Computed values

| Crystal | Space group | Method | Volume [Å³ per atom] | measured |
|---|---|---|---|---|
| LaLiS₄Si | Ama2, No. 40 | r2SCAN | 22.0 | - |
| As₂Au₂BaEu₂ | Immm, No. 71 | PBE | 27.3 | - |
| I₁₅La₅S₈ | P1, No. 1 | r2SCAN | 44.5 | - |
| Ba2PbCl6 | P-62m | r²SCAN+rVV10 | 27.3 | - |
| Li2TiSiO5 | P-1 | r2SCAN | 10.7 | - |
| B₂CoGeO₆ | R-3, No. 148 | r²SCAN+U | 8.8 | - |
| As₄Mn₂Zn | Fd-3m, No. 227 | r2SCAN | 19.6 | - |
| dilead silicate (Pb₂SiO₄) | C2, No. 5 | r²SCAN+rVV10 | 17.3 | volume 16.01 Å³/atom (diffraction) |